DFT results

[HSE06] BiAlSr2O6 (I4/m): formation energy = -2.3 eV per atom
[PBEsol] Pb3Sn2HgTe6 (C2/m): formation energy = -0.3 eV per atom
[WC] Ruddlesden–Popper V2Sr3O7: density of states within about 0.4 eV of the Fermi energy = 0.330 states/eV per atom, spin polarization near the Fermi level = 6.63 %, maximum local spin moment = 0.144 μ_B
[PBEsol] CuMnBa4Si6 (Fmm2) (remark: not the ground state): formation energy = -0.4 eV per atom
[r²SCAN] Ga8CoLu2 (P4/mmm): atomic volume = 17 Å^3/atom
[r²SCAN] Co4CaSrC4 (I422), at the lattice parameters of SrCaCo4N4: ⟨d_NN⟩ = 1.995 Å, C-site bond length averaged over the 3 nearest neighbours = 1.760 Å
[r²SCAN] NiPt2Co2Fe5 (P4mm), +2.4% equibiaxial strain in (100): density of states within about 0.2 eV of the Fermi energy = 0.626 states/eV per atom, spin polarization near the Fermi level = -56.05 %, maximum local spin moment = 3.208 μ_B
[LAK] Hf4MgN2O (P-6m2) (remark: doubtful: it includes the strain energy of another functional's geometry): formation energy = -1.4 eV per atom
[HSE06] Mo2Ti3 (R-3m) (remark: doubtful: it includes the strain energy of another functional's geometry): formation energy = -0.1 eV per atom
[r2SCAN+rVV10] Sn2Cr (Fddd): atomic volume = 19 Å^3/atom [experiment: volume = 19.60 Å³/atom (diffraction)]
[r2SCAN+SOC] Ga2In (I4/mmm) (remark: doubtful: the k-mesh, or the interpolation on it, may be too coarse): atomic volume = 21 Å^3/atom
[PBEsol+D3(BJ)] CdSnO3 (cadmium metastannate) (R-3c): calculated E_gap = 0.8 eV [experiment: CdSnO3 (Pnma): optical gap = 3.0 eV (at an unstated temperature)]
[evGW0@PBEsol] RuO4 (ruthenium tetroxide) (C2/c), at 6 GPa: calculated E_gap = 4.3 eV
[r²SCAN] ScIr2Hf (Fm-3m): density of states within about 0.2 eV of the Fermi energy = 0.761 states/eV per atom, mean magnitude of the group velocity on the Fermi surface = 5.091 10⁵ m/s
[MACE-MPA-0 (machine-learned potential)] RbIrAsO6 (P312): elastic constant C44 = 8.93 GPa, ν_H = 0.348, speed of sound (longitudinal, polycrystalline) = 3.525 km/s, isotropic aggregate V_S = 1.700 km/s, elastic Debye temperature θ_D = 224.9 K
[r²SCAN] Na2ScSbTe4 (P2/m): arithmetic mean of the Voigt and Reuss shear moduli = 20.84 GPa, Young's modulus (Voigt–Reuss–Hill average) = 51.72 GPa, ν_H = 0.241, speed of sound (longitudinal, polycrystalline) = 3.519 km/s, isotropic aggregate V_S = 2.055 km/s
[PBEsol] Nb4Mo2Co7 (R3m), +2.4% biaxial strain in the (0001) plane (remark: doubtful): E_strained − E_unstrained = 19.68 meV per atom
[MS1] BeCuGaSe3 (Cc) (remark: doubtful: it includes the strain energy of another functional's geometry): formation energy = -0.6 eV per atom
[r2SCAN+rVV10+SOC] BiSc2LiO6 (R3), -0.75% equibiaxial strain in (0001): atomic volume = 12 Å^3/atom
[PBEsol] AlYBaO4 (Imma), at the lattice parameters of BaScAlO4: electron effective mass = 0.56 m0
[revTPSS] Bi2NiSr3O9 (P-3m1): density of states within about 0.4 eV of the Fermi energy = 0.115 states/eV per atom
[PET-OMat-S (machine-learned potential)] AlRuNb4C2 (P-6m2): atomic volume = 14 Å^3/atom
[rev-vdW-DF2] SnSi4C3Ge2 (Imm2), -1% equibiaxial strain in (100): density of states within about 0.2 eV of the Fermi energy = 0.179 states/eV per atom, E_strained − E_unstrained = 1.390 meV per atom, mean in-plane stress σ_∥ (positive = tensile) = -1.256 GPa
[PBEsol] RuNbTi2N4 (P-6m2): formation energy = -1.0 eV per atom